First-principles data

Compound	Space group	System	Functional	Remark	Result	lab value
BaMn2P2	I4/mmm	-	SCAN	-	local spin moment on Mn 3.66 Bohr magnetons	ordered moment 4.2 μB (ThCr2Si2-type tetragonal, powder, for Mn, neutron diffraction)
1T-TiTe2	P-3m1	-	r²SCAN+rVV10	-	a-axis length 3.780 Å; length of lattice vector c 6.622 Å	a = 3.77, c = 6.49 Å (hexagonal)
B6Eu	Pm-3m	-	LDA	-	E_f -0.49 eV/atom	-
orthorhombic CaGeO3 perovskite	-	-	optB88-vdW	-	mean atomic volume 10.7 A^3/atom	volume 10.32 Å³/atom (diffraction)
NdTe2	P4/nmm	-	HSEsol	-	a-axis length 4.436 Å; length of lattice vector c 9.036 Å	a = 4.377, c = 9.06 Å (Cu2Sb type)
C4CdK2N4	Fd-3m	-	vdW-DF3-opt2	-	bulk modulus K 18 GPa	-
Cr2Se4Zn	Fd-3m	-	r²SCAN+rVV10	-	magnetic moment per atom 0.86 μB/atom	saturation moment per atom 0.8571 μB (spinel, 2 K, magnetisation)
B2Co3Y	P6/mmm	-	PBE+D3	-	v_L 7.30 km/s; shear wave velocity 4.23 km/s; θ_D 635 K	Debye temperature 573 K (calorimetric, specific heat)
body-centered cubic Li	-	-	BLYP	-	bulk modulus K 14 GPa	bulk modulus 12.13 GPa (cubic, 298 K)
rock-salt ClRb	Fm-3m	-	r2SCAN	-	v_L 3.17 km/s; shear wave velocity 1.73 km/s; θ_D 166 K	longitudinal speed of sound 3.074 km/s (rock salt, 298 K, Hill average of single-crystal elastic constants, ultrasonic pulse), transverse speed of sound 1.653 km/s (rock salt, 300 K, Hill average of single-crystal elastic constants, ultrasonic pulse), Debye temperature 169 K (from elastic constants at 4.2 K)
BiSbTeSe2	R3m	-	revPBE	it relaxed far from the starting structure	static dielectric constant 54.4	BiSbTeSe2 (alloy, R-3m): static permittivity 200 (in the basal plane, Drude-Lorentz fit of far-infrared reflectivity)
P2S8Zn3	P-4n2	on the r2SCAN structure	r²SCANh	-	theoretical E_g (direct) 3.38 eV	band gap 3.12 eV (optical)
rhombohedral Br3Cr	-	-	HSE06	without LO-TO splitting	maximum zone-center phonon frequency (no LO-TO splitting) 312 cm-1	highest zone-centre phonon 278 cm⁻¹ (rhombohedral BiI3 type, single crystal, Raman spectroscopy)
Br9Rb3Sb2	P-3m1	-	optB86b-vdW	-	E_f -1.17 eV/atom	-
O4SiZr	I41/amd	-	BLYP	-	a-axis length 6.724 Å; length of lattice vector c 6.070 Å	a = 6.607, c = 6.009 Å (zircon, natural, slightly radiation-damaged, R200 size fraction, X-ray powder diffraction)
CaOSZn	P63mc	-	HSE06	-	theoretical band-gap energy 3.97 eV	band gap 3.7 eV (experimental value quoted from Sambrook et al. 2007)